Benchmark for DyCo2Ge2 (I4/mmm)

Lattice constant c. Experiment gives 10.08 Å (powder X-ray diffraction). Calculations give 9.983 Å with DFT-PBEsol.

Lattice constant a. In the lab it is 3.97 Å (powder X-ray diffraction). Calculations give 3.909 Å with DFT-PBEsol.